ScAlGa2O6 in Cm was studied in DFT-r2SCAN, where its atomic volume equals 10.3 Å³ per atom. Ga2AlSb3 in No. 156 was studied in WC, where its calculated smallest direct gap equals 0.192 eV. SnSiO4 in Cmmm was studied in DFT-PBE, where its density equals 5.719 g/cc, its average nearest-neighbour interatomic distance equals 1.853 angstrom, its unit-cell parameter a equals 6.326 angstrom, its b lattice parameter equals 6.503 angstrom, its c lattice constant equals 2.976 angstrom and its ⟨dNN⟩ (Sn site, 6-fold coordination) equals 2.057 angstrom. PdAu3Sn2 in C2/m (+1.5% biaxial strain in the (001) plane, other dimensions held) was studied in PET-MAD-S 1.6 (machine-learned potential), where its strain energy equals 5.376 meV atom⁻¹ and its direction-averaged in-plane stress σip (positive for tension) equals 2.696 GPa. AlGaAs2 in No. 6 was studied in DFT-HSE06, where its calculated energy gap equals 1.81 eV. Al4Se3S in No. 156 (biaxially strained by -1.5% in the (0001) plane, cell otherwise fixed) was studied in PET-OMAD-S+D3(BJ) (machine-learned potential), where its strain energy equals 4.093 meV atom⁻¹ and its direction-averaged in-plane stress σip (positive for tension) equals -2.041 GPa. Within MACE-MPA-0 (machine-learned potential), PbCaO2 in No. 51 (remark: without LO-TO splitting) is found to have a highest phonon wavenumber at q = 0 (without LO–TO splitting) of 295 1/cm. Within DFT-PBE, Hf9Mo3CrAs in No. 194 is found to have a heat of formation of -0.25 eV/atom. Zr3TiGaAl3 in No. 6 was studied in DFT-PBEsol (remark: doubtful: it includes the strain energy of another functional's geometry), where its heat of formation equals -0.45 eV/atom. CoTiCu2 in Pmmm was studied in MACE-MPA-0 (machine-learned potential), where its atomic volume equals 12.8 Å³ per atom. ThPt2Si2 in No. 139 ((100)-plane biaxial strain: -2.4%) was studied in DFT-PBEsol, where its density of electronic states g(E) within roughly 0.2 eV on either side of the Fermi level equals 0.461 states/eV per atom, its strain energy equals 20.30 meV atom⁻¹ and its direction-averaged in-plane stress σip (positive for tension) equals -7.981 GPa. Na2NiTiO4 in No. 10 was studied in DFT-PBE (remark: doubtful), where its conduction-band effective mass equals 1.79 m0. t-barium tin tetrafluoride ((001)-plane biaxial strain: -0.8%) was studied in PBE+D3(BJ), where its calculated energy gap equals 3.50 eV. Within DFT-PBE, Ga4P3As in No. 8 (uniaxially strained by -1.5% along [010]) is found to have a longest P–neighbour distance in the first coordination sphere of 2.404 angstrom and an average transverse strain of 0.325 %. Within DFT (LDA), WTaS4 in No. 10 (remark: doubtful: it includes the strain energy of another functional's geometry) is found to have a heat of formation of -0.97 eV/atom. Within vdW-DF-cx, HfO2 in P42/nmc is found to have a Hill shear modulus of 91.25 GPa, a Hill Young's modulus EH of 240.4 GPa, an elastic constant C11 of 404.6 GPa, an elastic constant C12 of 241.9 GPa and an elastic constant C13 of 87.65 GPa. Experiment gives HfO2 (P21/c) a shear modulus of 109.2 GPa (powder, sonic resonance at room temperature). Experiment gives HfO2 (monoclinic, P21/c) a Young's modulus of 240 GPa (298 K). Mg3GeO4 in No. 8 was studied in DFT (LDA) (remark: doubtful: it includes the strain energy of another functional's geometry), where its heat of formation equals -2.32 eV/atom. Within DFT-PBEsol, Al2TaNbO8 in Cm (+3% uniaxial strain along [100], other dimensions held) is found to have a strain energy of 7.414 meV atom⁻¹ and a σ (uniaxial, tension positive) of 6.687 GPa. Within DFT-HSE06, Cu2SeSO8 in No. 38 is found to have a net magnetization of 0.17 Bohr magnetons per atom. Within DFT-PBE, a 2D sheet of nickelous bromide (in-plane uniaxial ε = +2%, ⊥ shortest lattice translation, other dimensions kept constant) is found to have a largest atomic spin magnetic moment of 1.401 Bohr magnetons, a strain energy of 2.254 meV atom⁻¹ and a uniaxial stress (tension positive) of 0.898 N/m. Within PET-OMat-S (machine-learned potential), SiGe in No. 156 (remark: without LO-TO splitting) is found to have a highest phonon wavenumber at q = 0 (without LO–TO splitting) of 467 1/cm. As measured, Si0.5Ge0.5 (diamond-type random alloy, Fd-3m) has a highest zone-centre phonon of 490 cm⁻¹ (film, 300 K, Raman scattering). Within SevenNet-0 (machine-learned potential), Ta5MoC6 in C2/m (+1.8% shear strain between [010] and [001]) is found to have a strain energy of 1.254 meV atom⁻¹ and a shear component of the stress tensor of 2.020 GPa. Within HSE06@PBE, elemental selenium in No. 152 (biaxially strained by +4.5% in the (0001) plane, cell otherwise fixed) is found to have a calculated energy gap of 1.27 eV. Experimentally, unstrained Se (hexagonal selenium, P3121) has a band gap of 1.8 eV (quoted experimental value). Cs2LiLuCl6 in No. 166 was studied in PBE+D3(BJ)+SOC (remark: doubtful: it includes the strain energy of another functional's geometry), where its heat of formation equals -2.26 eV/atom. Within DFT-PBE, CuAlSiSe4 in No. 82 (biaxially strained by +3% in the (001) plane, cell otherwise fixed) is found to have an average nearest-neighbour interatomic distance of 2.380 angstrom, a shortest Se nearest-neighbour distance of 2.341 angstrom and a longest Se–neighbour distance in the first coordination sphere of 2.506 angstrom. GeSb2S4 in No. 119 (at 4 GPa) was studied in DFT (LDA), where its atomic volume equals 20.9 Å³ per atom. Within PET-OMAD-S (machine-learned potential), Ca2TiSnO6 in No. 123 is found to have an atomic volume of 12.2 Å³ per atom. SnSi2C3 in No. 119 was studied in DFT (LDA), where its harmonic mean of the directional hole effective masses equals 0.471 m0, its Hill shear modulus equals 155.6 GPa, its Hill Young's modulus EH equals 369.8 GPa, its elastic constant C11 equals 442.8 GPa and its elastic constant C12 equals 28.49 GPa. Fe2HgP2O8 in No. 70 was studied in DFT-r2SCAN, where its net magnetization equals 0.00 Bohr magnetons per atom. Within PET-OMat-S (machine-learned potential), Ti4Pt3PdSi8 in No. 6 (remark: without LO-TO splitting) is found to have a highest phonon wavenumber at q = 0 (without LO–TO splitting) of 442 1/cm. Within PET-OMat-S (machine-learned potential), W3Ru2Si10 in No. 12 (remark: without LO-TO splitting) is found to have a highest phonon wavenumber at q = 0 (without LO–TO splitting) of 425 1/cm. Cs2TlBiF6 in No. 225 was studied in DFT (LDA), where its conduction-band effective mass equals 0.41 m0.